Ge5Si (I-4m2) by r2SCAN+D3(BJ) => mean atomic volume 22.0 Å³ per atom
monoclinic Se2Br (C2/m, No. 12) by DFT (LDA) => mean atomic volume 26.0 Å³ per atom
tetragonal CoNi2Ga3 intermetallic (P4/mmm, No. 123), under an applied pressure of 2 GPa by OFR2 => mean atomic volume 11.5 Å³ per atom
orthorhombic SrZnInGe2 (strontium zinc indium germanide) (Imm2, No. 44) by PET-OMAD-S (machine-learned potential) => mean atomic volume 22.5 Å³ per atom
orthorhombic BiNO2F6 (Cmmm, No. 65), under an applied pressure of 3 GPa by HSE06+D3 => mean atomic volume 12.9 Å³ per atom
AgRhS2 (R-3m) by DFT (LDA) => mean atomic volume 18.5 Å³ per atom
orthorhombic TaTiN2 (tantalum titanium nitride) (Pmc2_1, No. 26) by PET-OMAD-S (machine-learned potential) => mean atomic volume 12.4 Å³ per atom
cubic ScRhS (scandium rhodium sulfide) (F-43m, No. 216) by DFT-PBEsol => mean atomic volume 16.7 Å³ per atom
tetragonal HfNbZnIn intermetallic (P4mm, No. 99) by mBEEF => mean atomic volume 18.2 Å³ per atom
Mg2SiO4 (Cmc21) by rigid-ion Morse (force field) => mean atomic volume 9.1 Å³ per atom; vs lab value: Mg2SiO4 (Pnma): volume = 10.34 Å³/atom (diffraction)
triclinic ZnAgKSeS (P-1, No. 2) by optB88-vdW => mean atomic volume 25.8 Å³ per atom
trigonal HfV2S6 (hafnium vanadium sulfide) (P-31m, No. 162) by r2SCAN+D3(BJ) => mean atomic volume 19.0 Å³ per atom
triclinic Ga3AlCdZnO8 (P-1, No. 2) by MACE-MPA-0 (machine-learned potential) => mean atomic volume 11.1 Å³ per atom
monoclinic CsCu3S2 (cesium copper sulfide) (C2/m, No. 12) by DFT-PBEsol => mean atomic volume 18.8 Å³ per atom
cubic Ti4BN3 (Pm-3m, No. 221) by OFR2 => mean atomic volume 9.8 Å³ per atom
tetragonal AgCd2GaTe4 (silver cadmium gallium telluride) (I-42m, No. 121) by DFT-HSE06 => mean atomic volume 33.1 Å³ per atom
ScZn2 (P6/mmm) by PET-MAD-S 1.6 (machine-learned potential) => mean atomic volume 17.1 Å³ per atom
tetragonal ZrZnAl2 intermetallic (P4/mmm, No. 123) by DFT-PBEsol => mean atomic volume 16.5 Å³ per atom
Mo3SnS7Te (P3m1), +1% uniaxial strain along [1-100] by HSE06+D3(BJ) => mean atomic volume 18.5 Å³ per atom
trigonal GePb2Te3 (P-3m1, No. 164) by DFT-r2SCAN => mean atomic volume 32.0 Å³ per atom
rhombohedral Mg2Al3GaO8 (magnesium aluminum gallium oxide) (R-3m, No. 166) by DFT-r2SCAN => mean atomic volume 9.7 Å³ per atom
trigonal Zr3S5Te (P31m, No. 157) by DFT (LDA) => mean atomic volume 22.9 Å³ per atom
cubic MnNi7 intermetallic (Fm-3m, No. 225) by DFT-HSE06 => mean atomic volume 11.3 Å³ per atom
hexagonal TaGe (tantalum germanide) (P-6m2, No. 187) by DFT (LDA) => mean atomic volume 16.2 Å³ per atom
tetragonal Cd3Hg2Se5 (cadmium mercury selenide) (I-4m2, No. 119), uniaxial [100] strain of -1% by DFT (LDA) => mean atomic volume 27.7 Å³ per atom
trigonal Li3LaBi2 intermetallic (P-3m1, No. 164) by DFT-PBEsol => mean atomic volume 23.7 Å³ per atom; vs lab value: volume = 24.06 Å³/atom (200 K, diffraction)
W2MoNi (P4/mmm) by DFT-HSE06 => mean atomic volume 14.3 Å³ per atom
orthorhombic Nb2TaMo intermetallic (Cmm2, No. 35) by optB88-vdW => mean atomic volume 17.4 Å³ per atom
orthorhombic SrCaAu2 intermetallic (Amm2, No. 38) by DFT-PBEsol => mean atomic volume 26.5 Å³ per atom
monoclinic La2C2N4ClF (Pm, No. 6) by vdW-DF2 => mean atomic volume 16.2 Å³ per atom
η-Ti3N2, under an applied pressure of 4.5 GPa by rMS-RPBEl => mean atomic volume 11.1 Å³ per atom
orthorhombic VCr3 intermetallic (Immm, No. 71) by DFT-r2SCAN => mean atomic volume 11.7 Å³ per atom